{"formula": "Na2PtP2", "sg": "Cmcm", "xc": "DFT (PBE)", "volume [Å³ per atom]": 20}
{"formula": "orthorhombic ScV2B2C", "sg": "Cmmm, no. 65", "xc": "r2SCAN meta-GGA", "volume [Å³ per atom]": 10}
{"formula": "monoclinic chromium orthovanadate", "sg": "Cc, no. 9", "xc": "r2SCAN+U+rVV10", "volume [Å³ per atom]": 10, "experimental value": "CrVO4 (Cmcm): volume 11.38 Å³/atom (diffraction)"}
{"formula": "monoclinic rubidium molybdenum bromide RbMo2Br7", "sg": "C2, no. 5", "xc": "r2SCAN+rVV10", "volume [Å³ per atom]": 29}